{"compound": "AgCu2Al4", "space_group": "R-3m", "method": "OFR2", "electronic density of states near the Fermi level (within about 0.2 eV) [states/eV per atom]": 0.280}
{"compound": "C5FeO5", "space_group": "C2/c", "method": "HSE06+D3", "volume [A^3/atom]": 15.9, "experimental value": "volume = 16.01 Å³/atom (diffraction)"}
{"compound": "AuCu2Li", "space_group": "I-4m2", "method": "PET-MAD-S 1.6 (machine-learned potential)", "C44 [GPa]": 52.91, "Poisson's ratio (Voigt–Reuss–Hill average)": 0.333, "longitudinal sound velocity vl (polycrystalline) [km/s]": 3.816, "polycrystalline transverse sound velocity [km/s]": 1.911, "elastic-constant Debye temperature TD [K]": 270.1}
{"compound": "NiGe4", "space_group": "P3_121", "system": "(0001) in-plane biaxial strain of +2%", "method": "MS0", "electronic density of states near the Fermi level (within about 0.4 eV) [states/eV per atom]": 0.378}